Simulation summary

* BaSrTiSnO6 [Pmmm], under biaxial strain of +2.4% in the (100) plane: LDA unit-cell parameter a 3.939 Å, lattice parameter b 5.755 Å, unit-cell parameter c 5.779 Å, crystallographic density D_x 6.179 g/cm3, average nearest-neighbor distance 2.149 Å, shortest Sr–neighbor distance in the first coordination shell 2.809 Å
* 1T'-tantalum(IV) telluride [C2/m], ε_[100] = +1%, uniaxial: PBE+D3(BJ) unit-cell parameter a 14.64 Å, lattice parameter b 3.596 Å, unit-cell parameter c 9.243 Å, crystallographic density D_x 9.517 g/cm3, average nearest-neighbor distance 2.741 Å, shortest Ta–neighbor distance in the first coordination shell 2.671 Å; vs lab value: TaTe2 (C2/m): a = 14.76, b = 3.63, c = 9.32 Å (X-ray diffraction at room temperature, on the paper's own axes); unstrained TaTe2 (monoclinic, C2/m): density = 9.16 g/cm³
* phenacite-type trigermanium tetranitride, under biaxial strain of +2% in the (0001) plane: GGA-PBEsol unit-cell parameter a 8.218 Å, unit-cell parameter c 3.059 Å, crystallographic density D_x 5.085 g/cm3, average nearest-neighbor distance 1.851 Å, shortest N–neighbor distance in the first coordination shell 1.849 Å, maximum first-shell bond length around nitrogen 1.875 Å; vs lab value: unstrained Ge3N4 (hexagonal): density = 5.25 g/cm³ (powder, 298 K); unstrained Ge3N4 (β, P63/m): a = 8.032, c = 3.078 Å
* C54 titanium disilicide, ε_[100] = +0.75%, uniaxial: GGA-PBE unit-cell parameter a 4.845 Å, lattice parameter b 8.259 Å, unit-cell parameter c 8.568 Å, crystallographic density D_x 4.031 g/cm3, average nearest-neighbor distance 2.548 Å, shortest Ti–neighbor distance in the first coordination shell 2.563 Å; vs lab value: TiSi2 (Fddd): a = 4.8, b = 8.268, c = 8.552 Å (diffraction, on the paper's own axes); unstrained TiSi2 (orthorhombic, Fddd): density = 4150 kg/m³
* Rb3Fe4Ge16 [I4/mmm]: GGA-PBE unit-cell parameter a 6.501 Å, unit-cell parameter c 22.45 Å
* CsV4O8 [Cm]: PBE+U unit-cell parameter a 14.23 Å, lattice parameter b 3.131 Å, unit-cell parameter c 10.07 Å, lattice angle β of the conventional cell 134.6 deg
* Sc2V2NiCu [P4/mmm]: GGA-PBEsol unit-cell parameter a 2.947 Å, unit-cell parameter c 10.35 Å, crystallographic density D_x 5.803 g/cm3, average nearest-neighbor distance 2.647 Å
* SmCoAl [Pnma]: GGA-PBE unit-cell parameter a 6.848 Å, lattice parameter b 4.058 Å, unit-cell parameter c 8.025 Å
* Ti3Pd3GeSi2 [P-62m], at 12 gigapascals: GGA-PBEsol unit-cell parameter a 6.296 Å, unit-cell parameter c 3.657 Å, crystallographic density D_x 7.824 g/cm3, average nearest-neighbor distance 2.457 Å, average of the 12 shortest interatomic distances from the Pd site 2.712 Å
* K5LiSe3 [P-62m], at 3 gigapascals: GGA-PBE unit-cell parameter a 8.428 Å, unit-cell parameter c 4.418 Å, crystallographic density D_x 2.684 g/cm3, average nearest-neighbor distance 2.861 Å, shortest Se–neighbor distance in the first coordination shell 2.452 Å, maximum first-shell bond length around selenium 2.452 Å
* AlBN2 [Pmmn], at 1.5 gigapascals: rev-vdW-DF2 unit-cell parameter a 2.765 Å, lattice parameter b 5.270 Å, unit-cell parameter c 5.055 Å, crystallographic density D_x 2.967 g/cm3, average nearest-neighbor distance 1.557 Å, shortest N–neighbor distance in the first coordination shell 1.458 Å
* YMnWO6 [C2/c]: PBE+U unit-cell parameter a 5.329 Å, lattice parameter b 8.840 Å, unit-cell parameter c 9.792 Å, lattice angle β of the conventional cell 91.80 deg
* PtNi3GeSi3 [Pm], ε_[100] = -1.5%, uniaxial: GGA-PBEsol unit-cell parameter a 5.186 Å, lattice parameter b 3.456 Å, unit-cell parameter c 5.740 Å, crystallographic density D_x 8.523 g/cm3, average nearest-neighbor distance 2.315 Å, shortest Ge–neighbor distance in the first coordination shell 2.359 Å
* Ti2Fe4SnC [P4/mmm]: GGA-PBEsol unit-cell parameter a 3.975 Å, unit-cell parameter c 5.796 Å, crystallographic density D_x 8.157 g/cm3, average nearest-neighbor distance 2.418 Å
* SnPbGe2 [P-4m2]: GGA-PBEsol unit-cell parameter a 4.394 Å, unit-cell parameter c 6.219 Å, crystallographic density D_x 6.515 g/cm3, average nearest-neighbor distance 2.678 Å
* RuCu3Al8 [C222], under biaxial strain of -1% in the (010) plane: LDA unit-cell parameter a 4.827 Å, lattice parameter b 8.466 Å, unit-cell parameter c 8.394 Å, crystallographic density D_x 4.915 g/cm3, average nearest-neighbor distance 2.490 Å, shortest Ru–neighbor distance in the first coordination shell 2.413 Å
* Sr2TaSnO6 [P4/mmm], at 3 gigapascals: GGA-PBE unit-cell parameter a 4.108 Å, unit-cell parameter c 8.267 Å, crystallographic density D_x 6.795 g/cm3, average nearest-neighbor distance 2.190 Å, shortest O–neighbor distance in the first coordination shell 1.958 Å, maximum first-shell bond length around oxygen 2.175 Å
* Zr3S4 [Cmmm], under biaxial strain of +3% in the (100) plane: GGA-PBE unit-cell parameter a 7.175 Å, lattice parameter b 10.50 Å, unit-cell parameter c 3.775 Å, crystallographic density D_x 4.692 g/cm3, average nearest-neighbor distance 2.614 Å, shortest Zr–neighbor distance in the first coordination shell 2.604 Å
* BaSrCoNiO5 [Pmmm], at 8 gigapascals: GGA-PBE unit-cell parameter a 3.698 Å, lattice parameter b 5.456 Å, unit-cell parameter c 5.489 Å, crystallographic density D_x 6.336 g/cm3, average nearest-neighbor distance 2.033 Å, shortest Ba–neighbor distance in the first coordination shell 2.715 Å
* gamma-zirconium monohydride: GGA-PBE unit-cell parameter a 3.230 Å, unit-cell parameter c 5.025 Å, crystallographic density D_x 5.845 g/cm3, average nearest-neighbor distance 2.046 Å, shortest Zr–neighbor distance in the first coordination shell 2.046 Å, maximum first-shell bond length around zirconium 2.046 Å; vs lab value: a = 3.243, c = 4.948 Å (diffraction)
* Y4V3SnO14 [R-3m]: PBE+U unit-cell parameter a 7.213 Å, unit-cell parameter c 17.71 Å
* Pb2SSe [C2/m]: GGA-PBE unit-cell parameter a 28.31 Å, lattice parameter b 4.316 Å, unit-cell parameter c 7.476 Å, crystallographic density D_x 7.673 g/cm3, average nearest-neighbor distance 3.028 Å, lattice angle β of the conventional cell 95.06 deg
* InGaPSb [Cm], ε_[001] = -2.4%, uniaxial: GGA-PBEsol unit-cell parameter a 14.05 Å, lattice parameter b 4.267 Å, unit-cell parameter c 11.72 Å, crystallographic density D_x 5.273 g/cm3, average nearest-neighbor distance 2.477 Å, shortest Sb–neighbor distance in the first coordination shell 2.606 Å
* PbZn3Se2Te2 [Cm], +2.4% biaxial strain in the (010) plane: GGA-PBEsol unit-cell parameter a 15.86 Å, lattice parameter b 4.099 Å, unit-cell parameter c 7.407 Å, crystallographic density D_x 5.949 g/cm3, average nearest-neighbor distance 2.570 Å, shortest Se–neighbor distance in the first coordination shell 2.447 Å